compound & symmetry & case & experiment & theory & remark & result \\
\hline
AlN & - & shear strain of +1.2% between the [0001] and [11$\bar{2}$0] directions & unstrained AlN (2H, P63mc): band gap 6.2 eV (300 K) & DFT-LDA & - & theoretical electronic band gap 4.36 eV \\
ordered AgCl$_{0.6}$I$_{0.4}$ & Immm & (001)-plane biaxial strain: +1% & - & DFT (PBEsol) & - & lattice parameter a 4.086 angstrom; b 5.775 angstrom; c lattice constant 19.50 angstrom; volumetric mass density 6.491 g cm⁻³; average nearest-neighbor distance 2.760 angstrom; shortest Cl–X distance (X in the first shell) 2.703 angstrom \\
FeCo$_2$ & P$\bar{3}$m1 & - & - & DFT (PBEsol) & - & magnetization M 1.86 μB per atom \\
AlB3N4 & P-6m2 & - & - & PBE+D3(BJ) & doubtful & E$_f$ -0.60 eV/atom \\
LaYF$_6$ & P2/m & - & - & DFT (PBE) & - & shear modulus (VRH average) 30.95 GPa; Hill-averaged Young's modulus 80.78 GPa \\
Na$_2$NiO$_2$ & Immm & +3% uniaxial deformation along [100], cell otherwise fixed & - & r2SCAN meta-GGA & - & min. optical phonon freq. at Γ (imag. as negative) 147.4 cm⁻¹ \\
MgCr2O4 & Fd-3m & at 5 GPa & MgCr2O4 (spinel, Fd-3m) at ambient pressure: ordered moment 2.2 μB (for Cr) & HSE06 hybrid DFT & - & maximum local spin moment 2.922 μ_B \\
ordered Zr$_{0.5}$Hf$_{0.5}$O$_2$ & P$\bar{4}$m2 & +3.6% uniaxial strain parallel to [110] & - & DFT (PBE) & - & orientationally averaged electronic relative permittivity ε$_r$,∞ 5.289 \\
Ti$_2$Ga & P6$_3$/mmc & +2% uniaxial deformation along [11$\bar{2}$0], cell otherwise fixed & - & TPSS & - & density of states within about 0.2 eV of the Fermi energy 1.214 states/eV per atom \\
NiAuIn & P6$_3$/mmc & using the NiCoIn cell parameters & - & PW91 & - & magnetization M 0.00 μB per atom \\
Na$_2$MgSi$_2$O$_6$ & R$\bar{3}$ & - & - & HSE06@PBE & - & theoretical minimum direct band gap 5.398 eV \\
MgGeO$_3$ & R32 & (11$\bar{2}$0)-plane biaxial strain: -0.8% & - & r2SCAN meta-GGA & - & strain energy E$_s$ 1.739 meV atom⁻¹; avg. in-plane stress (+ = tension) -3.256 GPa \\
In2Ga3P5 & C2 & - & - & GFN1-xTB (tight binding) & - & min. optical phonon freq. at Γ (imag. as negative) 79.64 cm⁻¹ \\
BaMnSb$_2$ & I4/mmm & (001)-plane biaxial strain: -1.2% & - & DFT (PBE) & not the ground state & magnetization M 1.06 μB per atom \\
wurtzite ZnTe & P63mc & at 2 GPa & ZnTe (P63mc) at ambient pressure: volume 27.59 Å³/atom (diffraction) & MACE-MPA-0 (machine-learned potential) & - & average volume per atom 28.8 Å^3/atom \\
ordered PbS$_{0.5}$Se$_{0.5}$ & R$\bar{3}$m & (0001)-plane biaxial strain: +3% & unstrained PbS0.5Se0.5 (alloy, Fm-3m): band gap 0.33 eV (300 K) & TPSS & - & theoretical electronic band gap 0.15 eV \\